DFT results

r²SCAN+rVV10 run on CuCoAuSe₃ (space group P2₁/c) finished: atomic volume = 17 Å3/atom
r²SCAN+U run on GaMo₃O₆ (space group Ia3̄) finished: atomic volume = 12 Å3/atom
DFT (r2SCAN) run on Ta3CN (space group P3m1) finished: atomic volume = 13 Å3/atom
r²SCAN+rVV10 run on NiBTe₃ (space group C2/m) finished: atomic volume = 23 Å3/atom
optB86b-vdW run on TiCd₂ (space group P6/mmm) finished: atomic volume = 19 Å3/atom
DFT (r2SCAN) run on Mg2MnWN4 (space group P3m1) finished: atomic volume = 9 Å3/atom
r²SCAN+U run on LuCuO3 (space group P21212) finished: atomic volume = 12 Å3/atom
DFT (r2SCAN) run on YPO₄ (space group P2₁/c) finished: atomic volume = 11 Å3/atom [measured: YPO4 (I41/amd): volume 11.94 Å³/atom (diffraction)]
r²SCAN+rVV10 run on Rb12GaGe4NbS18 (space group Cm) finished: atomic volume = 30 Å3/atom
r²SCAN+U run on MnNbO₄ (space group I4₁md) finished: atomic volume = 11 Å3/atom
r²SCAN+rVV10 run on ZrO(NO₃)₂ (space group Pna2₁) finished: atomic volume = 12 Å3/atom
DFT (r2SCAN) run on NiFe₂B₂N₂Se₂S (space group Pc) finished: atomic volume = 17 Å3/atom